Cs2KMoBr6 in Fm-3m by DD-r²SCANH => calculated energy gap 5.15 eV
NbTi$_{2}$C in C2/m, no. 12 by PBEsol => formation enthalpy -0.47 eV per atom
α-Cs3Sb2Cl9 in P-3m1, on the lattice of Cs3As2Cl9 by HSE06 => calculated direct gap E$_{g}$,dir 2.963 eV; vs experiment: unstrained Cs3Sb2Cl9 (orthorhombic beta phase, Pnma): optical gap 2.86 eV (UV-vis absorption)
ScGaWO6 in P-31c by HSE06 => ω$_{max}$(Γ) of the simulation cell 841.4 cm^-1
strontium tin oxide in Imma, no. 74, strained +4.5% in shear between [001] and [100] by r²SCAN (remark: without LO-TO splitting) => highest-frequency Γ mode without LO–TO splitting 766 cm^-1
Rb$_{3}$KBr$_{3}$ClF$_{4}$ in Amm2, no. 38 by SevenNet-l3i5 (machine-learned potential) => formation enthalpy -1.88 eV per atom
AuLu$_{3}$O$_{6}$ in P$\bar{1}$, no. 2, lattice fixed to that of Lu$_{3}$CuO$_{6}$ by HSE12 => calculated energy gap 4.50 eV
BiRbTe$_{2}$ in R$\bar{3}$m, no. 166 by PBEsol => formation enthalpy -0.60 eV per atom
Sc2HfAlN in P4/mmm, on the lattice of Sc2TiAlN by HSE06 => calculated energy gap 0.00 eV
PtTiGe in P$\bar{6}$m2, no. 187 by AM05 => average DOS within approximately ±0.2 eV of the Fermi level 0.456 states/eV per atom
lanthanum indium oxide in Imma, no. 74 by r²SCANh => calculated energy gap 4.18 eV
SnHgCuAgTe$_{4}$ in I$\bar{4}$, no. 82 by LDA => C$_{44}$ 24.91 GPa, Poisson's ratio (Voigt–Reuss–Hill average) 0.349, aggregate compressional wave velocity V$_{P}$ 3.327 km/s, polycrystalline transverse sound velocity 1.601 km/s, Debye temperature Θ$_{D}$ from the average sound velocity 171.3 K
Pt$_{3}$TeS$_{2}$Se$_{3}$ in P3m1, no. 156 by LDA => average DOS within approximately ±0.2 eV of the Fermi level 0.242 states/eV per atom
V$_{2}$InAlO$_{8}$ in C2/m, no. 12 by HSE06+BSE => E$_{B}$ of the lowest-lying direct exciton 1.278 eV, first bright exciton energy E$_{X}$ 3.699 eV, n at 589 nm including e–h interaction 2.126
wurtzite magnesium telluride, at p = 1 GPa by LDA => volume per atom 31.8 Å³ per atom; vs experiment: MgTe (P63mc) at ambient pressure: volume 33.00 Å³/atom (diffraction)
AgO3Se in P2_1/m by MACE-MPA-0 (machine-learned potential) => volume per atom 13.6 Å³ per atom
CdZn3O4 in P-4m2, +1% uniaxial strain along [001] by PBEsol => lowest optical phonon frequency at Γ (imaginary shown as negative) 62.63 cm^-1
PtCo$_{2}$Ti in P4/mmm, no. 123 by PBEsol (remark: doubtful: the run may have ended in a false, metastable or unconverged electronic or spin state; without LO-TO splitting) => highest-frequency Γ mode without LO–TO splitting 254 cm^-1
InYSTe in R3m, no. 160 by HSE06 (remark: without LO-TO splitting) => highest-frequency Γ mode without LO–TO splitting 226 cm^-1
Cd$_{2}$PbRb$_{2}$Se$_{4}$ in C2/m, no. 12 by PBEsol => total (electronic + ionic) dielectric constant 20.4
Pb$_{2}$SeTe in Pmmn, no. 59 by SevenNet-l3i5 (machine-learned potential) => volume per atom 32.9 Å³ per atom
La3Zn3Si2Ge in R32 by PET-OMAD-S (machine-learned potential) => compression modulus 75 GPa
Ga$_{2}$AlGe in P4/mmm, no. 123 by WC (remark: doubtful) => average Fermi velocity 11.63 10⁵ m/s
NbCd$_{2}$YO$_{6}$ in R3, no. 146 by HSE06 => calculated energy gap 4.14 eV